Calculated properties

compound & space group & system & theory & remark & result & measured \\
\hline
InS & - & 2D slab, two layers, turned 180°, S over In & PBE+D3(BJ) & - & ionization energy 6.13 eV & - \\
PtAg & #123 & 1 + 1 superlattice & DFT-PBE & - & density 15.18 g/cm³; mean distance to the nearest neighbour 2.786 Å; lattice constant a 2.786 Å; lattice constant c 4.268 Å; mean distance from Ag to its 12 nearest neighbours 2.865 Å; mean distance from Pt to its 12 nearest neighbours 2.865 Å & - \\
ordered Mo$_{0.5}$W$_{0.5}$B$_4$ & #47 & 1 + 1 superlattice & DFT-PBE & doubtful: it includes the strain energy of another functional's geometry & formation energy -0.15 eV per atom & - \\
VTaN$_2$ & #44 & - & DFT-PBEsol & - & lattice constant a 2.852 Å; lattice constant b 5.513 Å; lattice constant c 4.901 Å; density 11.20 g/cm³; mean distance to the nearest neighbour 2.125 Å; mean distance from N to its 6 nearest neighbours 2.142 Å & - \\
ordered Cd$_{0.25}$Hg$_{0.25}$Zn$_{0.5}$S$_{0.5}$Se$_{0.5}$ & #156 & 1 + 1 superlattice & Stillinger-Weber (force field) & - & elastic constant C44 29.37 GPa; Poisson's ratio (Hill average) 0.296; longitudinal speed of sound in a polycrystal 4.415 km/s; transverse speed of sound in a polycrystal 2.375 km/s; elastic Debye temperature 274.0 K & - \\
WO$_3$ & #167 & - & DFT (r2SCAN) & doubtful & electron effective mass 0.28 electron masses & WO3 (P21/c): electron mass = 0.9 m_e (298 K, approximate value) \\
InGaO2 & - & sheet, two layers, parallel, O over O & PBE+D3(BJ) & - & binding energy of the two layers 0.210 J/m² & - \\
ordered InSe$_{0.5}$S$_{0.5}$ & - & 2D slab & PBEsol+D3(BJ) & doubtful & ionization energy 6.12 eV & - \\
WSTe & - & 2D slab, two layers, turned 180°, S over a hollow & r2SCAN+rVV10 & doubtful & electron affinity 3.07 eV & - \\
Mo$_2$WNbC$_2$Si$_2$ & #156 & 1 + 1 superlattice & DFT (r2SCAN) & - & density 8.845 g/cm³; mean distance to the nearest neighbour 2.300 Å; lattice constant a 2.996 Å; lattice constant c 13.25 Å; mean distance from W to its 3 nearest neighbours 2.225 Å; mean distance from Nb to its 3 nearest neighbours 2.264 Å & - \\
MoTe$_2$ & - & 2D slab, two layers, parallel, Te over Te & HSEsol & - & theoretical smallest direct gap 1.623 eV & - \\
Sc2AlBP4 & Pm & - & DFT-PBE & - & density 2.664 g/cm³; mean distance to the nearest neighbour 2.239 Å; lattice constant a 5.547 Å; lattice constant b 3.792 Å; lattice constant c 7.457 Å; β of the conventional cell 91.07 ° & - \\
AlYGe & #63 & - & rSCAN & - & density of states within about 0.4 eV of the Fermi level 0.271 states/eV per atom & - \\
Ru2Cu & P-3m1 & - & DFT-PBEsol & - & density 11.33 g/cm³; mean distance to the nearest neighbour 2.596 Å; lattice constant a 2.652 Å; lattice constant c 6.392 Å; mean distance from Cu to its 12 nearest neighbours 2.652 Å & - \\
NbS$_2$ & - & 2D slab, two layers, turned 180°, S over a hollow & DFT (r2SCAN) & - & work function 6.24 eV & - \\
Fe4MnPtPd2 & Pmmm & 1 + 1 superlattice & DFT-PBE & - & magnetic moment 1.93 μB per atom & - \\
RuTiLaKO$_6$ & #123 & 2 + 2 superlattice & DFT-PBEsol & - & volume 11.9 Å³ per atom & - \\
ordered GaAl$_{0.5}$In$_{0.5}$NAs & #156 & 2 + 2 superlattice & DFT-PBEsol & doubtful: differences from other cells or methods may come from unequal k-meshes, smearings or other settings & density of states within about 0.4 eV of the Fermi level 0.237 states/eV per atom & - \\
HfGeSi$_2$O$_8$ & #25 & 2 + 2 superlattice & DFT-PBEsol & - & formation energy -2.63 eV per atom & - \\
GeBrI & - & 2D slab, two layers, turned 180°, I over Ge & hybrid DFT (HSE06) & doubtful & electron affinity 4.23 eV & - \\
Ga$_4$N$_2$PAs & #6 & - & DFT-PBEsol & - & lattice constant a 5.929 Å; lattice constant b 3.526 Å; lattice constant c 6.146 Å; density 5.335 g/cm³; mean distance to the nearest neighbour 2.075 Å; β of the conventional cell 90.03 ° & - \\
ordered Ba$_{0.5}$Sr$_{0.5}$Cd$_2$As$_2$ & #164 & 1 + 1 superlattice & PBE0@PBE & - & theoretical band gap 1.40 eV & - \\
ordered Mg$_{0.5}$Zn$_{0.5}$O & #115 & - & DFT-PBEsol & doubtful: it includes the strain energy of another functional's geometry & formation energy -2.04 eV per atom & - \\
AlNiCuTi & #99 & - & DFT (LDA) & doubtful: it includes the strain energy of another functional's geometry & formation energy -0.36 eV per atom & - \\
ordered Zn$_{0.5}$Cd$_{0.5}$Te & #156 & 2 + 2 superlattice & Stillinger-Weber (force field) & - & volume 31.0 Å³ per atom & - \\
VMoN2 & P-6m2 & - & DFT-PBEsol & - & formation energy -1.00 eV per atom & - \\
SnTiS$_2$TeSe & #156 & 1 + 1 superlattice & PBE+D3(BJ) & - & volume 23.1 Å³ per atom & - \\
C & - & 2D slab, two layers, parallel, C over a hollow & DFT (LDA) & doubtful & work function 4.58 eV & - \\
WTaN$_2$ & #156 & - & DFT-PBE & doubtful: it includes the strain energy of another functional's geometry & formation energy -0.36 eV per atom & - \\
NiYC$_2$ & #38 & - & r2SCAN+rVV10 & - & volume 12.0 Å³ per atom & - \\
NiClBr & - & 2D slab, two layers, turned 180°, Cl over Ni & PBEsol+U & - & magnetic moment 0.67 μB per atom & - \\
bcc Fe & - & - & WC & - & density of states within about 0.4 eV of the Fermi level 0.946 states/eV per atom; spin polarisation near the Fermi level 34.99 %; largest spin moment on one atom 2.109 μB & ordered moment = 2.2 μB (for Fe, by neutron scattering) \\